Simulation summary

- HfNi6Sn [P4/mmm], Ga substituting for Sn, 1 in 4: r²SCAN cell length a 3.684 angstrom, c-axis lattice parameter 7.296 angstrom, average bond length at the dopant site (12 nearest neighbors) 2.547 angstrom, ΔV/V (per-atom volumes) -1.445 %
- Se4SiY5(100) surface [I4/m, #87], 13.6 Å film: GGA-PBEsol (remark: doubtful) DOS within ~0.2 eV of EF 0.484 states/eV per atom
- As4Ba2Fe2OTi2 [Fmmm, #69]: PBEsol+DMFT largest long-lived d-shell local moment in the paramagnetic state 0.481 Bohr magnetons, maximum equal-time d-shell moment 1.859 Bohr magnetons
- CaP4Y2Zr [P2/m, #10], neutral yttrium vacancy (site 2 of 2), 32-atom cell, from the pure elements: HSE (remark: doubtful: it includes the strain energy of another functional's geometry) defect formation enthalpy ΔHf 8.34 eV
- Cl6Cs2Ru(110) surface [Fm-3m, #225], 3.6 Å film: SevenNet-l3i5 (machine-learned potential) surface energy 0.10 J/m^2
- CrGeTa(10-10) surface [P-62m, #189], 11.6 Å film: HSE DOS within ~0.2 eV of EF 0.301 states/eV per atom, degree of spin polarisation around EF -34.28 %, maximum local spin moment 3.010 Bohr magnetons
- GaIn2P2Sb [I-4m2, #119]: HSE calculated band-gap energy 0.77 eV
- Mo2RuTi2 [I4/mmm, #139], magnesium incorporated on the titanium sublattice, 1 in 10: GGA-PBEsol ΔE_sub 1.88 eV
- AgCdKS2 [P2/c, #13], neutral potassium vacancy, 30-atom cell, from the pure elements: DFT-LDA (remark: doubtful: it includes the strain energy of another functional's geometry) defect formation enthalpy ΔHf 3.64 eV
- Sr2Au4InSi3 [P-4m2]: WC DOS within ~0.4 eV of EF 0.395 states/eV per atom
- CNi6Zn2 [Fm-3m, #225], aluminum incorporated on the zinc sublattice, 1 in 8: HISS DOS within ~0.4 eV of EF 0.219 states/eV per atom
- MgPb3S5Sn [R3m, #160]: PET-MAD-S 1.6 (machine-learned potential) (remark: without LO-TO splitting) ω_max(Γ) 298 cm-1
- ScSe4Y4(110) surface [I4/m, #87], 18.5 Å film: SCAN+rVV10 DOS within ~0.2 eV of EF 0.759 states/eV per atom
- ZrTiTe2Se2 [P2/m]: MACE-MPA-0 (machine-learned potential) (remark: doubtful: it includes the strain energy of another functional's geometry) ΔHf -1.03 eV per atom
- B6NbTa2 [P-31m, #162], neutral tantalum vacancy, 27-atom cell: WC DOS within ~0.4 eV of EF 0.237 states/eV per atom
- Ge2NbSc2Ta(001) surface [P-4m2, #115], 14.7 Å film: DFT-LDA E_vac − EF 2.95 eV
- ordered In0.5Al0.5Sb(100) surface [P-4m2, #115], 15.7 Å film: PBEsol+D3 IP 4.50 eV
- CuZnF5 [C2/c], Cl substituting for F (site 1 of 3), 1 in 20: B3LYP (remark: not the ground state) calculated largest spacing between adjacent energy levels near the Fermi level 3.283 eV, net spin magnetisation per cell 8 Bohr magnetons, maximum local spin moment 1.279 Bohr magnetons
- CsMgTlCl6 [P312]: PET-MAD-S 1.6+D3(BJ) (machine-learned potential) single-crystal elastic constant C44 8.93 GPa, Hill-averaged Poisson ratio 0.311, isotropic aggregate VP 3.047 km s⁻¹, transverse acoustic velocity vT in polycrystalline form 1.597 km s⁻¹, Debye characteristic temperature from elastic data 166.6 K
- La2Ag4InGa3 [P-4m2]: vdW-DF DOS within ~0.4 eV of EF 0.631 states/eV per atom
- Bi2CaO6 [P-31m, #162]: HSE (remark: doubtful: two programs disagree under PBEsol) calculated band-gap energy 2.76 eV
- N5NbTi3Zr [R3m, #160], neutral titanium vacancy (site 3 of 3), 40-atom cell: GGA-PBEsol (remark: doubtful: the cells may differ in a second way, such as a distortion that only some of them made, so their differences needn't come from the stated change) DOS within ~0.4 eV of EF 0.365 states/eV per atom
- Cl2IK [C2/c, #15]: GGA-PBEsol atomic volume 37.4 Å^3/atom [experiment: Cl2IK (P21/c): volume 33.47 Å³/atom (diffraction)]
- Al3Co3HfRu3Zr2 [Imm2, #44]: GGA-PBEsol isotropic aggregate VP 6.092 km s⁻¹, transverse acoustic velocity vT in polycrystalline form 3.356 km s⁻¹, Debye characteristic temperature from elastic data 459.6 K